Simulation summary

HSE run on alpha-zinc orthovanadate, P-for-Zn substitution (P_Zn) (site 1 of 2), 1 out of 6 finished: calculated largest gap near EF = 1.069 eV, calculated HOMO-LUMO energy gap ΔEHL = 0.000 eV, total magnetic moment per cell = 3 μ_B, largest on-site spin moment = 1.448 μ_B; vs measured: undoped Zn3V2O8 (Cmce): band gap 2.96 eV (powder, UV-vis absorption edge with integrating sphere)